Simulation summary

Formula	Symmetry	Case	Theory	Remark	Result	experimental value
Ge₂SiN₄	I4̄2d, no. 122	neutral v_N, supercell size: 28 atoms	r2SCAN0	doubtful	M_tot per cell 0.250 Bohr magnetons; largest atomic spin magnetic moment 0.062 Bohr magnetons	-
Ga₂NAs (112̄0) surface	P3m1, no. 156	5.4 Å thin film	PBEsol	-	ionization potential (IP) 5.07 eV	-
B1 hafnium(IV) carbide (110) surface	-	9.7 Å thin film	PBE	-	electron work function 3.49 eV	HfC (Fm-3m): work function = 4.63 eV
hexagonal zinc(II) sulfide	-	-	PW91+U	-	calculated minimum direct energy gap 2.528 eV	band gap = 3.91 eV (2H, 2 K, gap at Gamma)
KH	Fm-3m	-	PBEsol	-	εs 7.8	-
TlAuP₂	R3m, no. 160	neutral v_Au, supercell size: 28 atoms	optB88-vdW	-	electronic density of states near the Fermi level (within about 0.4 eV) 0.453 states/eV per atom	-
cubic argentous oxide	Pn3̄m, no. 224	F_O, sublattice concentration 1/8	SevenNet-0 (machine-learned potential)	-	substitutional energy -0.60 eV	-
Mg2Cl3Br	P-6m2	(11-20) surface, 8.6 Å film	HSE03	-	ionization potential (IP) 7.36 eV	-
IrGe (001) surface	Pnma, no. 62	12.5 Å thin film	PBEsol	doubtful: the average over energy may be far from the value at the Fermi level itself, and can even change the other way	electronic density of states near the Fermi level (within about 0.2 eV) 0.414 states/eV per atom	-
ZnCdAl₄O₈	F4̄3m, no. 216	neutral Cd_Al, 28 atoms per supercell, pure elements as reference	r2SCAN	doubtful: it includes the strain energy of another functional's geometry	ΔEf 7.67 eV	-
HfPtSi	Pnma	(001) surface, 18.7 Å film	vdW-DF2	doubtful: it includes the strain energy of another functional's geometry	surface energy γ 1.82 J m⁻²	-
Sb₄S₃Te₃	P1, no. 1	neutral S_Sb (next to 2 S and 4 Te), supercell size: 40 atoms	PBE+D3(BJ)	-	mean radial displacement of the defect's first coordination shell (positive outward) 0.044 Å; greatest distance moved by any host atom 0.415 Å	-
TiWN	Cm	Zr substituting for Ti (site 1 of 2), 16.7% Zr	PBEsol	-	electronic density of states near the Fermi level (within about 0.4 eV) 0.396 states/eV per atom	-
ScTiN₂	P3m1, no. 156	S_N (site 1 of 6), dopant: S, 16.7%	PBEsol	-	electronic density of states near the Fermi level (within about 0.4 eV) 0.318 states/eV per atom	-
Sn₃PbTe₄	Pm3̄m, no. 221	neutral v_Pb, supercell size: 32 atoms	r2SCAN	-	mean radial displacement of the defect's first coordination shell (positive outward) -0.040 Å; greatest distance moved by any host atom 0.061 Å	-
Ba2H3NO6	P-62m	neutral Ba vacancy, 24-atom cell, from the pure elements	PBEsol	-	ΔEf 9.65 eV	-
InGaSSe	P3m1, no. 156	-	PBE+D3(BJ)	-	volume per atom 25.1 Å^3/atom	-
α-cristobalite SiO2	P43212	-	BKS (force field)	-	volume per atom 13.2 Å^3/atom	volume = 14.35 Å³/atom (diffraction)
PbCdSSe	P63mc	-	PBE	-	calculated E_gap 1.14 eV	-
PtCu₂	P3̄m1, no. 164	-	BLYP	-	electronic density of states near the Fermi level (within about 0.2 eV) 0.367 states/eV per atom; mean Fermi speed 8.182 10⁵ m/s	-
Mg₃Pt₂Al	Fd3̄m, no. 227	Au_Pt, sublattice concentration 1/8	PBEsol	-	lattice constant a 11.82 Å; ⟨dNN⟩ (dopant site, 12-fold coordination) 2.844 Å; relative change in mean atomic volume 0.883 %	-
matlockite-type BaFCl (100) surface	-	4.3 Å thin film	PBE	-	CBM depth below vacuum 1.71 eV	-
carbon	C2/m, no. 12	neutral v_C (site 1 of 2), 36 atoms per supercell, pure elements as reference	rev-vdW-DF2	-	ΔEf 7.80 eV	-
CuInPI	R3m	(11-20) surface, 6.2 Å film	PBEsol	doubtful: it includes the strain energy of another functional's geometry	surface energy γ 0.50 J m⁻²	-
Au₂AgPd (112̄0) surface	P6̄m2, no. 187	7.2 Å thin film	PBE	-	average nearest-neighbor distance 2.782 Å; slab thickness between the outermost nuclei 5.809 Å; smallest interatomic separation 2.678 Å	-
NaTlGa₂Te₄	I422, no. 97	-	WC	-	formation energy per atom -0.46 eV/atom	-
hafnium titanate (010) surface	P2₁2₁2, no. 18	7.6 Å thin film	PET-OMat-S (machine-learned potential)	-	surface energy γ 1.20 J m⁻²	-
TiSnO4	Cmmm	-	rev-vdW-DF2	doubtful: it includes the strain energy of another functional's geometry	formation energy per atom -2.53 eV/atom	-
YScN₂ (110) surface	P4/mmm, no. 123	4.7 Å thin film	PET-OMat-S (machine-learned potential)	-	surface energy γ 0.88 J m⁻²	-
PdSeS	Pca2₁, no. 29	-	PBEsol	-	volume per atom 19.8 Å^3/atom	-
Hg4ZnTe5	R3m	-	r2SCAN	-	volume per atom 34.1 Å^3/atom	-
HfSiC2	R3m	neutral Hf vacancy, 28-atom cell	r2SCAN	-	M_tot per cell 2 Bohr magnetons; largest atomic spin magnetic moment 0.402 Bohr magnetons	-